* TaMo₃S₈ (P6̄m2, no. 187), +3% biaxial strain in the (0001) plane: GFN1-xTB (tight binding) (remark: doubtful: it relaxed to a cell whose proportions differ from the given one's by over 8%) volume 18.6 A^3/atom
* MnS (P63/mmc), -2.4% uniaxial strain along [11-20], other dimensions held: HSE03 magnetization M 0.00 μ_B/atom
* ScBi₂FeO₆ (R3, no. 146), +2.25% shear strain between [11-20] and [0001]: PET-OMat-S (machine-learned potential) (remark: not the ground state) energy relative to the unstrained structure 0.948 meV atom⁻¹, shear stress τ 1.003 GPa
* Au₃Ag₂In₂Sn₃ (Pm, no. 6), at 3 GPa: r2SCAN longest Sn–X distance (X = first-shell neighbor) 3.715 Å, dilatation ΔV/V -3.936 %
* TiTaC₂ (R3̄m, no. 166), +1% biaxial strain in the (0001) plane, other dimensions held: PBEsol electronic density of states near the Fermi level (within about 0.2 eV) 0.300 states/eV per atom, average Fermi velocity 6.643 10⁵ m/s, energy relative to the unstrained structure 4.576 meV atom⁻¹, avg. in-plane stress (+ = tension) 7.025 GPa
* hexagonal close-packed Ta: EAM (force field) (remark: doubtful: it relaxed to a cell whose proportions differ from the given one's by over 8%) E − E_bcc 228.3 meV atom⁻¹
* Ag₂HgSn (F4̄3m, no. 216): PBEsol lattice parameter a 6.866 Å, density 10.98 g/cm^3, mean NN distance 2.973 Å
* Sc₄Ga₃N₇ (Cm, no. 8): r2SCAN calculated electronic band gap 1.60 eV
* La2AuCoSb4 (P-4m2), -0.75% biaxial strain in the (001) plane: LDA electronic density of states near the Fermi level (within about 0.2 eV) 0.684 states/eV per atom, spin polarization ratio near the Fermi energy -43.41 %, largest on-site spin moment 1.309 μB, energy relative to the unstrained structure 0.937 meV atom⁻¹, avg. in-plane stress (+ = tension) -0.825 GPa
* Sr2AuCrO4 (P4/mmm): revPBE (remark: not the ground state) magnetization M 0.49 μ_B/atom
* ScInN₂ (P3m1, no. 156): SCAN (remark: doubtful) harmonic mean of the directional hole effective masses 1.203 mₑ
* galena (PbS), +1.5% uniaxial strain along [001]: PBE energy relative to the unstrained structure 2.205 meV atom⁻¹, applied uniaxial stress (σ > 0 for tension) 1.674 GPa
* CuAlCr₄S₈ (F4̄3m, no. 216), +1% biaxial strain in the (111) plane: PBE0 largest on-site spin moment 3.125 μB [experiment: unstrained CuAlCr4S8 (F-43m): ordered moment = 2.2 μB (for Cr, 2 K, powder neutron diffraction)]
* MgBe4Au3 (R3): r2SCAN volume 13.1 A^3/atom
* Sb₂B₃N₅ (R3m, no. 160), +1% uniaxial strain along [0001]: LAK electronic density of states near the Fermi level (within about 0.2 eV) 0.280 states/eV per atom
* Ti₂Pt₂SiGe (P4̄m2, no. 115), -3.6% uniaxial strain along [100], other dimensions held: PET-OMAD-S (machine-learned potential) energy relative to the unstrained structure 19.07 meV atom⁻¹, applied uniaxial stress (σ > 0 for tension) -10.26 GPa